Computed values

We ran DFT-PBE on Al4P2AsSb (space group Pmm2) (uniaxial strain ∥ [001]: +3%) and found that its volume is 24 Å³/atom.

We ran DFT-PBE on TiO2 (space group P3121) and found that its volume is 20 Å³/atom. In the lab, TiO2 (P42/mnm) shows a volume of 10.39 Å³/atom (300 K, diffraction).

When PtPd3Se4S4 (space group P-1) ((001) plane strained biaxially by -1.5%) is calculated with DFT-PBEsol, the volume is 21 Å³/atom.

When zinc-blende GeC (space group F-43m) is calculated with DFT-r2SCAN, the volume is 12 Å³/atom.